Calculated properties

HSE06 run on PtAl (Pmmn, orthorhombic) finished: calculated E_gap = 0.00 eV [experiment: PtAl (cubic chiral B20 (FeSi type), P213): band gap 0 eV (metallic, no gap)]
AM05 run on Au2SnIn (Fm-3m, cubic) (remark: doubtful: it includes the strain energy of another functional's geometry) finished: E_form = -0.03 eV/atom
PBEsol run on RaBi2O6 (P-31m, trigonal) finished: V/N = 18.0 Å³ per atom
r2SCAN run on NaLiSn2F6 (R3) (remark: doubtful) finished: lowest q = 0 optical phonon frequency ν_opt (minus sign if imaginary) = 34.51 cm^-1, direction-averaged optical dielectric constant = 2.629, long-wavelength refractive index n_∞ averaged over polarisation directions = 1.621, refractive index difference n_e − n_o = -0.014